Formula  Symmetry  Case  Functional  Result  experiment
Cu3VSeS3  R3m  +2.25% biaxial strain in the (0001) plane, other dimensions held  DFT-PBEsol  strain energy per atom 5.602 meV atom⁻¹; half-trace of the in-plane stress tensor (compression negative) 2.189 GPa  -
InGa₃Al₂As₆  P3m1  -  WC  volume 24.1 Å³/atom  -
AgAl₃  Pm-3m  constrained to the CuAl₃ lattice  DFT-PBE  frequency of the lowest Γ-point optical mode (negative values denote imaginary frequencies) 130.9 1/cm  -
cubic perovskite BaTiO₃  -  (111)-plane biaxial strain: +2%, cell clamped out of plane  MACE-MPA-0+D3(BJ) (machine-learned potential)  strain energy per atom 13.47 meV atom⁻¹; half-trace of the in-plane stress tensor (compression negative) 7.972 GPa  -
Mn₂AuZn  P4/mmm  -  DFT-PBEsol  volume 14.5 Å³/atom  -
Ge4SSe2Te  Pmmm  -  DFT-PBEsol  E_f -0.18 eV atom⁻¹  -
SbSBr  Pnma  +0.75% isotropic strain within the (001) plane  GLLB-SC  calculated bandgap 2.74 eV  unstrained SbSBr (Pnma): band gap = 2.2 eV
ScMoN₃  P4mm  -  PET-OMat-S (machine-learned potential)  E_f -0.79 eV atom⁻¹  -